Calculations on monoclinic O6Si2Sn (C2) with PET-OMAD-S (machine-learned potential) yield a volume of 14 Å³ per atom. Calculations on tetragonal GeHf5N8 (I-4) (+2% biaxial strain parallel to (001)) with PBE yield a volume of 14 Å³ per atom. Calculations on trigonal Ag2AlPd (P3m1) (pressure: 2.5 GPa) with BLYP yield a volume of 18 Å³ per atom. Calculations on cubic AlCl6Cs2Na (Fm-3m) with PBEsol yield a volume of 27 Å³ per atom. Calculations on δ2-MoN (uniaxially strained by +1.2% along [0001]) with PBEsol yield a volume of 10 Å³ per atom. Experiment gives unstrained MoN (P63mc) a volume of 10.01 Å³/atom (diffraction). Calculations on monoclinic BrCaCl (P2/m) (+2.4% biaxial strain parallel to (001)) with MACE-MPA-0 (machine-learned potential) yield a volume of 32 Å³ per atom. With SevenNet-l3i5 (machine-learned potential), we obtain for tetragonal LuNi4P2 (P42/mnm) a volume of 13 Å³ per atom. Calculations on MgCdCu4Si2Se8 (Pm) (-2% biaxial strain in the (001) plane) with PBEsol yield a volume of 21 Å³ per atom. With GFN1-xTB (tight binding), we obtain for columbite O2Ti a volume of 9 Å³ per atom. Experiment gives O2Ti (P42/mnm) a volume of 10.41 Å³/atom (diffraction). Calculations on monoclinic GeNiPt7Si7 (Pm) (uniaxially strained by +1.2% along [010]) with PET-OMat-S (machine-learned potential) yield a volume of 15 Å³ per atom. Calculations on orthorhombic AgBiO4Zn2 (Pmc21) (+1.5% biaxial strain parallel to (001)) with PBEsol yield a volume of 14 Å³ per atom. With r²SCAN, we obtain for rocksalt SeY (-1.2% biaxial strain parallel to (001)) a volume of 23 Å³ per atom. Experimentally, unstrained SeY (Fm-3m) has a volume of 23.19 Å³/atom (diffraction). Calculations on monoclinic Cd3MgO7Zn3 (Cm) with PBE yield a volume of 14 Å³ per atom. Calculations on hexagonal B3N8Ta3 (P-6) with PBEsol yield a volume of 11 Å³ per atom. Calculations on hexagonal ReS2Te2Zr (P-6m2) with r2SCAN+D3(BJ) yield a volume of 23 Å³ per atom. With PBEsol, we obtain for tetragonal CaIn2Si2 (P4mm) (+1% biaxial strain parallel to (001)) a volume of 27 Å³ per atom. Calculations on tetragonal CuF2Li (P4/mmm) with PBE yield a volume of 11 Å³ per atom. With PBEsol, we obtain for NiAs-type FeTe a volume of 17 Å³ per atom. Measurements on it find a volume of 17.67 Å³/atom (diffraction). Calculations on hexagonal MoSe4W (P-6m2) (+2.4% biaxial strain parallel to (0001)) with PET-OMAD-S+D3(BJ) (machine-learned potential) yield a volume of 19 Å³ per atom. With r²SCAN, we obtain for rhombohedral CdSeTeZn (R3m) a volume of 28 Å³ per atom. With revTPSS, we obtain for orthorhombic Al4GaP5 (Imm2) (pressure: 0.5 GPa) a volume of 20 Å³ per atom. With GFN1-xTB (tight binding), we obtain for Ga4N3As (R3m) a volume of 16 Å³ per atom. With PBEsol, we obtain for orthorhombic Al4CoNi2Rh (Pmmm) a volume of 12 Å³ per atom. With LDA, we obtain for tetragonal CdTe5Zn4 (I-4m2) (+1.5% biaxial strain parallel to (001)) a volume of 29 Å³ per atom. With PBE, we obtain for cubic AgLi2Sn (Fm-3m) a volume of 17 Å³ per atom. Experimentally, AgLi2Sn (Fm-3m) has a volume of 17.68 Å³/atom (diffraction). With PBE+D3(BJ), we obtain for cubic Br3CsPb (Pm-3m) a volume of 42 Å³ per atom. In the lab, it shows a volume of 40.45 Å³/atom (diffraction). With MS2, we obtain for zincblende OZn a volume of 12 Å³ per atom. As measured, OZn (P63mc) has a volume of 11.90 Å³/atom (298 K, diffraction). Calculations on orthorhombic GaN4Sc3 (Pmmm) with r²SCAN yield a volume of 11 Å³ per atom. With PBE, we obtain for rhombohedral CHf4N4Zr (R3m) a volume of 12 Å³ per atom. Calculations on cubic HfMo4Zr (F-43m) (pressure: 10 GPa) with PET-MAD-S 1.6 (machine-learned potential) yield a volume of 17 Å³ per atom. With PET-MAD-S 1.6 (machine-learned potential), we obtain for tetragonal Br3Cl3Cs2Pb2 (P-4m2) (pressure: 1 GPa) a volume of 38 Å³ per atom. Calculations on Cs2Zn3ZrF12 (R-3m) (+1.2% biaxial strain in the (0001) plane) with r²SCAN yield a volume of 17 Å³ per atom.